First-principles data

r2SCAN+U predicts that RbMo2F6 (space group I-4m2) has a mean atomic volume of 18.5 Å3/atom.

DFT-r2SCAN predicts that LiV3O6 (space group C2) has a mean atomic volume of 9.5 Å3/atom.

DFT-r2SCAN predicts that tetragonal Os2NdSi2 (space group I4/mmm) has a mean atomic volume of 17.4 Å3/atom.

DFT-PBE gives hexagonal InSc3 a mean atomic volume of 23.3 Å3/atom. When it is measured, the volume is 23.13 Å³/atom (diffraction).

r2SCAN+rVV10 predicts that CsRbCr2Cl6 (space group Cc) has a mean atomic volume of 26.4 Å3/atom.

rev-vdW-DF2 predicts that CsSr3PtI5 (space group Pmmm) has a mean atomic volume of 44.6 Å3/atom.

DFT-r2SCAN predicts that orthorhombic Na2C2 (space group Cmce) has a mean atomic volume of 17.8 Å3/atom. Experiment gives Na2C2 (I41/acd) a volume of 18.01 Å³/atom (diffraction).

r2SCAN+rVV10 gives YCuOSe (space group R-3m) a mean atomic volume of 16.6 Å3/atom.